First-principles data

crystal; method; volume [Å³ per atom]; measured
Cu3Au-type Pt3Sn; hybrid DFT (HSE06); 16; volume = 16.00 Å³/atom (diffraction)